| Compound | Space group | System | Method | Cell volume per atom [A^3/atom] | experimental value |
|---|---|---|---|---|---|
| BaAg1.5Mg0.5Ge2 | I4/mmm | configurationally random alloy | r²SCAN | 23.4 | - |
| Bi6 O15 P2 Zn1 | C2 | - | r²SCAN | 14.3 | - |
| C4 Ga1 V8 | C2/m | - | r²SCAN | 11.1 | - |
| hexagonal gallium(II) sulfide | - | - | r2SCAN+rVV10 | 21.5 | volume 21.57 Å³/atom (diffraction) |
| ScMg0.5Al0.5 | Pm-3m | random alloy | r²SCAN | 21.0 | - |
| alpha-Fe2O3 | R-3c | - | r2SCAN+U | 10.1 | volume 10.04 Å³/atom (diffraction) |
| pilsenite (Bi4Te3) | - | - | r2SCAN+rVV10 | 34.6 | volume 34.22 Å³/atom (diffraction) |
| Co2Mn0.25V0.75Al | Fm-3m | configurationally random alloy | r²SCAN | 11.6 | - |
| Ca1 Pd1 Rh1 Y1 | F-43m | - | r²SCAN | 20.4 | - |
| CuB0.893Al0.107Se2 | I-42d | configurationally random alloy | r²SCAN | 17.4 | - |
| H1 I1 Te1 Th1 | R3m | - | r2SCAN+rVV10 | 28.4 | - |
| Ti5Se2Te2 | I4/m | configurationally random alloy | r²SCAN | 20.9 | - |
| YAsS4 | P-1 | - | r2SCAN+rVV10 | 24.5 | - |
| O9 Se3 Tl2 | P21/c | - | r2SCAN+rVV10 | 15.2 | volume 15.23 Å³/atom (120 K, diffraction) |
| Bi2Ir2O7 | Fd-3m | - | r²SCAN | 12.5 | - |
| Sb1 Te1 | P-3m1 | - | r2SCAN+rVV10 | 32.4 | - |
| Zn0.857Ge0.143Te | F-43m | random alloy | r2SCAN+rVV10 | 28.9 | - |
| F1 Sb1 Sr1 Te2 | P4/nmm | - | r2SCAN+rVV10 | 28.2 | - |
| BaIr2P2 | I4/mmm | - | r²SCAN | 20.0 | volume 19.58 Å³/atom (diffraction) |
| Nb3Te0.75Sb0.25 | Pm-3n | configurationally random alloy | r²SCAN | 18.3 | - |
| Al0.367In0.633N | P63mc | configurationally random alloy | r²SCAN | 13.5 | - |
| Sn0.636Si0.364Se2 | P-3m1 | random alloy | r2SCAN+rVV10 | 24.8 | - |
| Ag1 Au1 Ba4 | C2/c | - | r2SCAN+rVV10 | 48.8 | - |
| Ba4 N1 P1 | P2/m | - | r2SCAN+rVV10 | 42.0 | - |